DFT results

At the r²SCAN+U level, ZnMn2OF4 (Imm2) shows an atomic volume of 12.3 Å³ per atom.
At the r²SCAN+U level, K3Ni3MnO8 (C2/m) shows an atomic volume of 12.2 Å³ per atom.
According to r2SCAN meta-GGA, CaBr2F8 (#124) has an atomic volume of 17.3 Å³ per atom.
According to DFT (PBE), K2SiP2 (#72) has an atomic volume of 27.8 Å³ per atom.
At the DFT (PBE) level, VF3 (R-3c) shows an atomic volume of 13.6 Å³ per atom. In experiments on VF3 (R-3c), the volume is 12.95 Å³/atom (diffraction).
At the rev-vdW-DF2 level, AuBrF (I-42d) shows an atomic volume of 22.4 Å³ per atom.
According to PBE0, PbLuAgF6 (#44) has an atomic volume of 15.3 Å³ per atom.
According to r2SCAN meta-GGA, Hf4Mn5Fe3 (#38) has an atomic volume of 15.1 Å³ per atom.
According to r²SCAN+U, FeAs2O7 (C2) has an atomic volume of 12.2 Å³ per atom.
According to r2SCAN meta-GGA, caesium cadmium triiodide (#62) has an atomic volume of 42.4 Å³ per atom.
At the r2SCAN meta-GGA level, ScO(OH) (Cmc21) shows an atomic volume of 10.6 Å³ per atom.
At the r2SCAN meta-GGA level, MnCo4Ga2Al (P4/mmm) shows an atomic volume of 11.6 Å³ per atom.
According to HSE06 hybrid DFT, LuTaO4 (I41/a) has an atomic volume of 11.9 Å³ per atom. Measurements on LuTaO4 (P2/c) find a volume of 11.92 Å³/atom (diffraction).
According to r2SCAN meta-GGA, Sr2Ca2Bi2O (#139) has an atomic volume of 28.7 Å³ per atom.
According to DFT (PBE), Ta2CN (#166) has an atomic volume of 11.1 Å³ per atom.
According to r2SCAN meta-GGA, Cu3ScS3 (#163) has an atomic volume of 16.2 Å³ per atom.
At the r2SCAN meta-GGA level, potassium hexachlorohafnate(IV) (#14) shows an atomic volume of 29.3 Å³ per atom.
According to DFT (PBE), LiMg7Sn4 (#215) has an atomic volume of 26.1 Å³ per atom.
At the r²SCAN+rVV10 level, TlAl2F7 (#63) shows an atomic volume of 13.2 Å³ per atom.
At the r2SCAN meta-GGA level, alpha-aluminium oxide hydroxide shows an atomic volume of 7.3 Å³ per atom. Experimentally, AlO(OH) (Pnma) has a volume of 7.37 Å³/atom (diffraction).
According to r²SCAN+U, CsNiF4 (#127) has an atomic volume of 15.8 Å³ per atom.
According to r2SCAN meta-GGA, Mg7Ag (#187) has an atomic volume of 21.1 Å³ per atom.
At the r2SCAN meta-GGA level, La2Zn17 (R-3m) shows an atomic volume of 16.3 Å³ per atom. As measured, La2Zn17 (R-3m) has a volume of 16.89 Å³/atom (diffraction).
According to r²SCAN+rVV10, RbPd2Te2 (I4/mmm) has an atomic volume of 26.5 Å³ per atom.
At the HSEsol level, ZnTe (P42/mnm) shows an atomic volume of 29.5 Å³ per atom. Measurements on ZnTe (F-43m) find a volume of 28.22 Å³/atom (diffraction).
According to r2SCAN meta-GGA, Cs2PdBi2 (#63) has an atomic volume of 44.9 Å³ per atom.
According to optB86b-vdW, 1T-rhodium ditelluride has an atomic volume of 24.1 Å³ per atom. Experimentally, RhTe2 (Pa-3) has a volume of 22.27 Å³/atom (diffraction).
According to r2SCAN meta-GGA, Ni4Be3P (Im-3m) has an atomic volume of 9.2 Å³ per atom.
At the r2SCAN meta-GGA level, RbCaFe4As4 (#123) shows an atomic volume of 20.6 Å³ per atom.
According to r2SCAN meta-GGA, NiRuAs4 (#12) has an atomic volume of 16.7 Å³ per atom.
At the r2SCAN meta-GGA level, GdMo2BeB5 (#194) shows an atomic volume of 9.9 Å³ per atom.
At the r²SCAN+U level, TiVF6 (P312) shows an atomic volume of 12.3 Å³ per atom.